formula; space group; system; method; result; experiment
B1 TlCl; -; -; DFT (PBEsol); "density 6.287 g/cc; average nearest-neighbor distance 3.164 Å; a 6.328 Å; Tl-site bond length averaged over the 6 nearest neighbours 3.164 Å"; "density 6.37 g/cm³ (NaCl structure); TlCl (Fm-3m): a = 6.3 Å (film)"
rutile MgF₂; P4₂/mnm; ε_[001] = +1%, uniaxial; DFT (PBEsol); cell volume per atom 11 Å3/atom; unstrained MgF2 (P42/mnm): volume 10.87 Å³/atom (diffraction)